{"formula": "Ga₂In₂SSe₃", "sg": "#156", "case": "+2% biaxial strain in the (0001) plane", "xc": "GW (G₀W₀@PBE)", "remark": "doubtful: the step to a band edge, which was taken from another method's bands, may not hold here", "theoretical minimum direct energy gap [eV]": 0.306}
{"formula": "MgGeNP", "sg": "#156", "xc": "PBEsol", "electron band mass [m_e]": 0.32}
{"formula": "AuCu3-type ThSn3", "sg": "Pm-3m", "xc": "r2SCAN", "V/N [Å³/atom]": 26.7, "measured": "volume = 26.31 Å³/atom (diffraction)"}
{"formula": "KLaIrO4", "sg": "I4mm", "case": "-0.75% biaxial strain in the (110) plane", "xc": "SevenNet-l3i5 (machine-learned potential)", "total energy per atom referenced to zero strain [meV per atom]": 0.953, "average in-plane stress (tensile positive) [GPa]": -1.450}
{"formula": "Pd₃Co₅Fe₈", "sg": "#35", "xc": "PET-OMat-S (machine-learned potential)", "ΔEf [eV per atom]": 0.02}
{"formula": "Sn₂TiSSe₅", "sg": "#156", "case": "-1.5% uniaxial strain along [11-20]", "xc": "HSE03", "theoretical minimum direct energy gap [eV]": 0.662}
{"formula": "InAlP2", "sg": "P3m1", "case": "+1% biaxial strain in the (0001) plane", "xc": "PBE", "total energy per atom referenced to zero strain [meV per atom]": 2.176, "average in-plane stress (tensile positive) [GPa]": 1.467}
{"formula": "CuAu-ordered GaInP₂", "case": "+3% biaxial strain in the (001) plane", "xc": "PBE", "remark": "without LO-TO splitting", "highest Γ-point phonon frequency [cm^-1]": 308, "measured": "unstrained GaInP2 (alloy, F-43m): highest zone-centre phonon = 372 cm⁻¹ (infrared transmission)"}
{"formula": "AlGaP₂", "sg": "#156", "case": "-1.6% uniaxial strain along [0001]", "xc": "PET-MAD-S 1.6 (machine-learned potential)", "remark": "without LO-TO splitting", "highest Γ-point phonon frequency [cm^-1]": 438}
{"formula": "ZrLi₂N₂", "sg": "#164", "case": "+3% uniaxial strain along [11-20], other dimensions held", "xc": "PBEsol", "frequency of the lowest Γ-point optical mode (negative values denote imaginary frequencies) [cm^-1]": 173.9, "average ε∞": 7.713}
{"formula": "Pt3Ni4", "sg": "C2/m", "case": "spins alternating (010) planes", "xc": "r2SCAN", "remark": "doubtful: it includes the strain energy of another functional's geometry", "relative energy E_rel (FM-initialized state taken as zero) [meV per Ni atom]": 91.13}
{"formula": "W₂S₃Te", "sg": "#26", "xc": "PBE", "directional harmonic mean hole mass ⟨1/mh*⟩⁻¹ [m_e]": 0.802}
{"formula": "TaScB₄", "sg": "#47", "case": "-1.5% biaxial strain in the (001) plane", "xc": "PBEsol", "electronic DOS in a window of about ±0.2 eV centered on the Fermi energy [states/eV per atom]": 0.113}
{"formula": "SnO₂", "sg": "#227", "xc": "r2SCAN", "theoretical E_gap [eV]": 2.42, "measured": "SnO2 (rutile, P42/mnm): band gap = 3.7 eV (0 K)"}
{"formula": "PtSe₂", "case": "freestanding sheet, -2.4% uniaxial strain in its plane, at right angles to a shortest lattice vector", "xc": "PBE", "directional harmonic mean hole mass ⟨1/mh*⟩⁻¹ [m_e]": 1.803, "total energy per atom referenced to zero strain [meV per atom]": 5.110, "uniaxial stress (tension positive) [N/m]": -1.589}
{"formula": "RuNdO₃", "sg": "#221", "case": "on the lattice of NdCoO3", "xc": "PBE", "remark": "doubtful", "total magnetic moment per atom [μB per atom]": 0.56}
{"formula": "Sn₂CuAu", "sg": "#164", "xc": "PW91", "theoretical E_gap [eV]": 0.00}
{"formula": "SnO", "sg": "#186", "xc": "LDA", "theoretical E_gap [eV]": 1.23, "measured": "SnO (P4/nmm): band gap = 0.7 eV"}
{"formula": "Al₂BiLaO₆", "sg": "#155", "xc": "PBEsol", "V/N [Å³/atom]": 10.8}
{"formula": "VCaAsO₆", "sg": "#8", "case": "+1% biaxial strain in the (001) plane", "xc": "r2SCAN", "theoretical E_gap [eV]": 2.55}
{"formula": "Ga₂ScYO₆", "sg": "#146", "xc": "LDA", "remark": "doubtful: it includes the strain energy of another functional's geometry", "ΔEf [eV per atom]": -2.95}
{"formula": "SnZrSrBaO₆", "sg": "#84", "xc": "MACE-MPA-0 (machine-learned potential)", "remark": "without LO-TO splitting", "highest Γ-point phonon frequency [cm^-1]": 721}
{"formula": "AlCu₄Co₃", "sg": "#156", "xc": "r2SCAN", "electronic DOS in a window of about ±0.2 eV centered on the Fermi energy [states/eV per atom]": 0.447, "spin polarisation of the electronic states near the Fermi level [%]": -41.30, "maximum local spin moment [Bohr magnetons]": 2.002}
{"formula": "TiCs₃F₇", "sg": "#127", "case": "+1.2% biaxial strain in the (001) plane", "xc": "PET-MAD-S 1.6 (machine-learned potential)", "total energy per atom referenced to zero strain [meV per atom]": 0.604, "average in-plane stress (tensile positive) [GPa]": 0.399}
{"formula": "NbTl₃Se₄", "sg": "#217", "xc": "PBE", "directional harmonic mean hole mass ⟨1/mh*⟩⁻¹ [m_e]": 0.725}
{"formula": "PbMg3Se2Te2", "sg": "R3m", "xc": "PET-MAD-S 1.6 (machine-learned potential)", "shear modulus (VRH average) [GPa]": 30.17, "E_VRH [GPa]": 75.62, "elastic tensor component C11 [GPa]": 87.40, "elastic tensor component C12 [GPa]": 31.66, "elastic tensor component C13 [GPa]": 32.28, "elastic tensor component C33 [GPa]": 92.78}
{"formula": "B2NP", "sg": "P-4m2", "xc": "PBEsol", "remark": "doubtful: the gap is so narrow that the bands may be inverted", "electron band mass [m_e]": 0.23}
{"formula": "B12PbSn", "sg": "P4/mmm", "xc": "LDA", "remark": "doubtful", "directional harmonic mean hole mass ⟨1/mh*⟩⁻¹ [m_e]": 0.396}
{"formula": "B1 CrN", "xc": "MACE-MPA-0 (machine-learned potential)", "remark": "not the ground state", "V/N [Å³/atom]": 8.7, "measured": "volume = 8.92 Å³/atom (diffraction)"}
{"formula": "SrSnO3", "sg": "R-3m", "case": "on the lattice of SrTiO3", "xc": "PBEsol", "static dielectric constant κ": 25.7, "measured": "unstrained SrSnO3 (perovskite, Pnma): static permittivity = 18 (ceramic, 293 K, at 1 MHz)"}
{"formula": "ScB₄N₅", "sg": "#160", "xc": "MACE-MPA-0 (machine-learned potential)", "ΔEf [eV per atom]": -0.92}
{"formula": "GeSi2O6", "sg": "C2", "case": "+1% biaxial strain in the (001) plane, other dimensions held", "xc": "r2SCAN", "theoretical E_gap [eV]": 5.46}